Benchmark for C16H10CdCl2N10S2 (P-1)

Volume: calculated: r²SCAN+rVV10 12.43 Å³/atom | measured: 13.09 Å³/atom (298 K, diffraction)